Calculated properties

* monoclinic Ni2ZrHfSi4 [Pm], under biaxial strain of +3% in the (001) plane: LDA volume per atom 14.0 Å³ per atom
* layered perovskite Sr2MoO4 [I4/mmm], -0.8% biaxial strain in the (100) plane: PBEsol volume per atom 13.6 Å³ per atom
* trigonal NiCo2Mo2Si4 [P3m1], under biaxial strain of -3% in the (0001) plane: PET-MAD-S 1.6 (machine-learned potential) volume per atom 13.1 Å³ per atom
* Ta2NbPC2 [Pm]: PBEsol volume per atom 13.6 Å³ per atom
* orthorhombic TiNbO4 [Cmmm]: PET-OMat-S (machine-learned potential) volume per atom 11.5 Å³ per atom
* CuAu-ordered GaAs0.5P0.5 [P-4m2], under biaxial strain of +2% in the (001) plane: PBEsol volume per atom 22.2 Å³ per atom
* R8 Si: r²SCAN volume per atom 18.2 Å³ per atom [experiment: Si (Fd-3m): volume 20.02 Å³/atom (298 K, diffraction)]
* SnGe4Se5 [Cm]: LDA volume per atom 22.5 Å³ per atom
* In2GaAlO4 [P-31m]: PBE volume per atom 12.7 Å³ per atom
* monoclinic Hg2CdTe3 [C2]: PBEsol volume per atom 30.1 Å³ per atom
* cubic HfO2 [Fm-3m]: LDA volume per atom 10.2 Å³ per atom [experiment: volume 11.15 Å³/atom (diffraction)]
* rhombohedral ordered Hg0.5Zn0.5Se [R3m], under biaxial strain of -1% in the (0001) plane: PET-OMat-S (machine-learned potential) volume per atom 26.7 Å³ per atom
* monoclinic Pt3IrSi4 [Pm]: LDA volume per atom 14.5 Å³ per atom
* tetragonal Al3Cu2Ag2 [I4mm], under biaxial strain of +0.5% in the (001) plane: PBEsol volume per atom 14.5 Å³ per atom
* monoclinic Ag2GeO2 [C2/c], +3% [001] uniaxial strain: PBEsol volume per atom 15.3 Å³ per atom
* triclinic KTlAs2F12 [P-1]: PET-MAD-S 1.6 (machine-learned potential) volume per atom 14.5 Å³ per atom
* cubic ordered AlAs0.25P0.75 [P-43m]: r²SCAN volume per atom 21.1 Å³ per atom
* monoclinic WTi5C3 [Cm]: PBEsol volume per atom 12.6 Å³ per atom
* luzonite-type In0.75Ga0.25As [P-43m]: MACE-MPA-0 (machine-learned potential) volume per atom 28.2 Å³ per atom
* tetragonal NbBiK2O6 [P4/mmm], pressurized to 10 GPa: revPBE volume per atom 13.7 Å³ per atom
* tetragonal Ga2BC2 [I4/mmm]: r2SCAN+SOC volume per atom 10.9 Å³ per atom
* trigonal TaVN2 [P-3m1]: MACE-MPA-0 (machine-learned potential) volume per atom 10.0 Å³ per atom
* rhombohedral Ni3La [R-3m]: CHGNet 0.3.0 (machine-learned potential) volume per atom 15.4 Å³ per atom [experiment: volume 15.56 Å³/atom (diffraction)]
* trigonal AlScYN3 [P3m1]: PET-OMat-S (machine-learned potential) volume per atom 11.5 Å³ per atom
* monoclinic MnRhS4 [P2_1/c]: MACE-MPA-0 (machine-learned potential) volume per atom 14.6 Å³ per atom
* monoclinic SnHfCd4O8 [P2/m], pressurized to 7.5 GPa: r²SCAN volume per atom 12.3 Å³ per atom
* trigonal Sn2Fe6Zr3C [P-3m1]: SevenNet-l3i5 (machine-learned potential) volume per atom 15.2 Å³ per atom
* trigonal Mo3WSe6Te2 [P3m1], +2% [1-100] uniaxial strain: rev-vdW-DF2 volume per atom 21.9 Å³ per atom
* orthorhombic Zn5S3SeTe [Imm2], under biaxial strain of -0.5% in the (001) plane: WC volume per atom 21.2 Å³ per atom
* orthorhombic PbTlI3 [Cmcm]: PBEsol volume per atom 39.6 Å³ per atom [experiment: volume 40.81 Å³/atom (diffraction)]
* tetragonal AlZn2Mg6N [P4/mmm]: PBE volume per atom 21.7 Å³ per atom
* monoclinic MoW2Ge3Si3 [Cm], +1.5% [001] uniaxial strain: SevenNet-0 (machine-learned potential) volume per atom 14.6 Å³ per atom